* Ta2Ti2Si3Ge (Pmmm), 1 + 1 superlattice: MS2 computed band gap 0.00 eV
* MoSeTe, nanosheet, two layers, parallel, Te over Se: HSE06@PBE computed band gap 1.24 eV
* HfSeTe, nanosheet, two layers, turned 180°, Te over Te: vdW-DF2 computed band gap 0.32 eV
* SbBiSeTe₂, nanosheet, two layers, parallel, Te over Se: HSE06 hybrid DFT computed band gap 0.69 eV
* Ge₂SbBiSe₅, nanosheet, two layers, parallel, Se over Se: HSE06 hybrid DFT computed band gap 0.91 eV
* 2H-aluminum phosphide: GW (G₀W₀@PBE) computed band gap 2.75 eV; vs measured: AlP (phase not stated): band gap = 2.5 eV (indirect, at low temperature)
* D0a MoNi₃: DFT (PBE) computed band gap 0.00 eV
* tungsten sulfoselenide (WSeS) (P3̄m1), 2 + 2 superlattice: DFT-LDA computed band gap 0.67 eV; vs measured: WSeS (P3m1): optical gap = 1.84 eV (film, 1 layer, photoluminescence band centre)
* chalcopyrite ZnGeAs2 (I-42d): r2SCAN+D3(BJ) computed band gap 0.63 eV; vs measured: band gap = 1.15 eV
* HfSTe, nanosheet, two layers, turned 180°, Te over Te: optB86b-vdW computed band gap 0.00 eV
* WSTe, nanosheet, two layers, turned 180°, S over W: HSE06 hybrid DFT computed band gap 0.50 eV
* zinc-blende gallium phosphide (F4̄3m): DFT-LDA computed band gap 1.46 eV; vs measured: band gap = 2.3 eV (zincblende, 300 K)
* molybdenum disulfide (MoS₂), nanosheet, two layers, parallel, S over a hollow: HSE06 hybrid DFT computed band gap 1.76 eV
* Cs₂SnBr₃Cl₃ (R3̄m), 2 + 2 superlattice: DFT (PBEsol) computed band gap 1.70 eV
* LaY₂AlO₆ (R3): HSE06@PBE computed band gap 5.78 eV
* 3R-MoSSe (R3m): HSE06@PBE computed band gap 1.12 eV; vs measured: MoSSe (P3m1): band gap = 1.96 eV (film, 1 layer, 13 K, scanning tunnelling spectroscopy)